GaInN2 [Pm], Si atom occupying a Ga lattice site (site 2 of 3), substituted fraction x = 1/6
functional: DFT-HSE06
remark: doubtful: it includes the strain energy of another functional's geometry
energy of substitution: -0.40 eV

Pd2ZnZr3 [P4mm], neutral Pd-site vacancy (13-fold site), periodic cell with 24 atoms
functional: DFT-PBEsol
density of states N(E) averaged over approximately EF ± 0.4 eV: 0.808 states/eV per atom

Al4N5Sc [I-4m2], neutral Sc-site vacancy, 50-site supercell, all Δμ = 0 relative to the elemental phases
functional: optPBE-vdW
remark: doubtful: it includes the strain energy of another functional's geometry
formation energy E_f: 8.30 eV

CRhTi2 [R-3m], (11-20) surface plane, 5.9 Å thick film
functional: HSE12
remark: doubtful: it includes the strain energy of another functional's geometry
specific surface energy: 2.49 J/m²

CuOPU [P4/nmm], (100) surface plane, 5.6 Å thick film
functional: MACE-MPA-0 (machine-learned potential)
specific surface energy: 1.33 J/m²

stannous chloride [C2/m]
functional: TASK
calculated minimum direct band gap: 3.598 eV
observed: SnCl2 (Pnma): band gap 3.9 eV (300 K, diffuse reflectance)

CoFe4Ni15 [P4/mmm], Mn atom occupying a Fe lattice site (site 2 of 2), 12.5% Mn doping
functional: DFT-r2SCAN
unit-cell edge length a: 3.504 Å
c: 17.64 Å
doped-site bond distance d_avg, averaged over the 12 nearest neighbours: 2.501 Å
relative change in volume per atom: 0.359 %

Fe3InIr4O14 [R-3m]
functional: DFT-HSE06
remark: not the ground state; doubtful
magnetic moment per atom: 0.50 μ_B/atom

AlNbNi2 [P63/mmc]
functional: LDA (VWN)
density of states N(E) averaged over approximately EF ± 0.4 eV: 0.582 states/eV per atom

Mg3Cd2HgS6 [Cm], neutral Mg vacancy (site 2 of 3), 36-atom cell
functional: DFT-r2SCAN
mean radial displacement of the defect's first coordination shell (positive outward): -0.005 Å
maximum atomic displacement in the host lattice: 0.159 Å

ScSnTe [P4/nmm]
functional: DFT-r2SCAN
formation energy: -0.87 eV per atom

Al2SnZr5 [Fmmm], Sc atom occupying a Zr lattice site (14-fold site), substituted fraction x = 1/20
functional: r2SCAN+SOC
density of states N(E) averaged over approximately EF ± 0.4 eV: 1.094 states/eV per atom

BC2CsF8 [P21/m]
functional: DFT-r2SCAN
unit-cell edge length a: 5.922 Å
lattice parameter b: 7.475 Å
c: 8.125 Å
conventional-cell β: 101.1 degrees
observed: a = 5.958, b = 7.628, c = 8.3 Å (X-ray diffraction, on the paper's own axes)

NaMg2AlSe4 [I-42m], (100) surface, 15.7 Å film
functional: DFT-PBEsol
IP: 5.80 eV

orthorhombic beryllium silicon nitride, (010) surface plane, 11.5 Å thick film
functional: HSE12s
calculated minimum direct band gap: 5.078 eV

Ag2Au4Ca [I4/mmm], (101) surface plane, 12.8 Å thick film
functional: DFT-HSE06
density of states N(E) averaged over approximately EF ± 0.2 eV: 0.251 states/eV per atom

Ag2GeS4Sr [I222], (001) surface plane, 3.8 Å thick film
functional: optB88-vdW
IP: 5.79 eV

Ag2FePd9 [P4/mmm], neutral Pd-on-Ag antisite, 24-site supercell, all Δμ = 0 relative to the elemental phases
functional: optPBE-vdW
remark: doubtful: it includes the strain energy of another functional's geometry
formation energy E_f: -0.10 eV

Mg4Se3Te [Pm-3m]
functional: DFT-PBEsol
median ħω of optical transitions: 5.055 eV
E_mix (ref. MgSe and MgTe, both Fm-3m): 43.43 meV per atom

Cs2ZnSnSe4 [I-42m]
functional: DFT-HSE06
shear modulus (VRH average): 10.58 GPa
Young's modulus E in the Hill approximation: 26.79 GPa
C11: 31.82 GPa
C12: 9.62 GPa
C13: 5.42 GPa
C33: 77.45 GPa

SrAu4CuGa2 [R-3m], (10-10) surface, 6.3 Å film
functional: BEEF-vdW
workfunction: 4.16 eV

Hf4SSe9Ta [P1], neutral Se-site vacancy (site 8 of 9), 30-site supercell, all Δμ = 0 relative to the elemental phases
functional: optB88-vdW
remark: doubtful: it includes the strain energy of another functional's geometry
formation energy E_f: 2.91 eV

AlTi2Zn [P4/mmm], neutral Al-site vacancy, periodic cell with 32 atoms
functional: DFT-r2SCAN
mean radial displacement of the defect's first coordination shell (positive outward): -0.007 Å
maximum atomic displacement in the host lattice: 0.059 Å

Cd2Sc3Ag [P4/mmm]
functional: DFT-r2SCAN
unit-cell edge length a: 3.470 Å
c: 10.56 Å
mass per unit volume: 6.105 g/cm3
mean nearest-neighbour (NN) spacing: 3.001 Å
mean nearest-neighbour (NN) distance of cadmium for a coordination number of 14: 3.237 Å